Q: What does a test of r2SCAN+U's magnetic order (no splitting calculated) give for chromium(II) chloride (#58)?
A: The average altermagnetic spin splitting (HSE06) is 0.000 eV.

Q: What does r²SCAN give for CsKMnSe4 (#9)?
A: The volume is 34.5 Å^3/atom.

Q: What does r²SCAN give for Ta4MnFe3 (P4/mmm)?
A: The E_form is -0.05 eV atom⁻¹.

Task: estimate the r2SCAN+rVV10 result for CaS2O3·6H2O (#2).
Answer: E_form -1.30 eV atom⁻¹

Task: estimate the r²SCAN result for Mg2Ru4SbSn (#123).
Answer: volume 15.4 Å^3/atom

Task: estimate the r2SCAN+U result for delafossite silver chromite (#166).
Answer: max. atomic moment 2.44 μ_B and ferromagnetic stabilization energy relative to the lowest competing magnetic order -3 meV per magnetic atom

Q: What does r²SCAN give for FeHf2Si2 (#12)?
A: The density is 9.95 g cm⁻³, the cohesive energy of the solid is 6.09 eV atom⁻¹ and the electronic DOS g(E_F) is 0.45 per eV per atom.

Q: What does r²SCAN give for CuMn3Se4Tl (#67)?
A: The calculated electronic band gap is 1.28 eV.

Task: estimate the scattering in proportion to the density of states in r2SCAN with spin-orbit coupling result for Heusler Ru2SnTi (#225) (temperature: 300, doping: 20).
Answer: thermopower at 300 K for electron doping of 10²⁰ cm⁻³ in the DOS scattering model -123 uV/K and thermopower at p = 10²⁰ cm⁻³ and T = 300 K with a scattering rate proportional to the density of states 32 uV/K

Task: estimate the PBE result for MnO6Sr2W (#14).
Answer: max. atomic moment 4.01 μ_B, magnetisation μ_0M 0.00 T and ferromagnetic stabilization energy relative to the lowest competing magnetic order -33 meV per magnetic atom
Measurements on it find an ordered moment of 4.54 μB (for Mn, 2.4 K, neutron powder diffraction).

Task: estimate the r²SCAN result for Cu4Pd4Pt3 (#166).
Answer: centroid of the occupied copper d states -2.27 eV

Q: What does r²SCAN give for YCoAl2 (Cmcm)?
A: The density is 4.75 g cm⁻³, the energy above the lowest-energy combination of other phases is 14 meV atom⁻¹, the cohesive energy of the solid is 4.50 eV atom⁻¹ and the electronic DOS g(E_F) is 0.74 per eV per atom.

Task: estimate the r²SCAN result for Ba3NiO6Pu (#167).
Answer: E_form -2.74 eV atom⁻¹

Q: What does r²SCAN give for MoSi3Zr4 (#140)?
A: The B_0 is 154 GPa.

Q: What does r²SCAN give for AuBa2O6Ta (#139)?
A: The total magnetic moment per atom is 0.00 μ_B/atom.

Q: What does r2SCAN+rVV10 give for Rb2PbBr6 (Fm-3m)?
A: The volume is 34.0 Å^3/atom.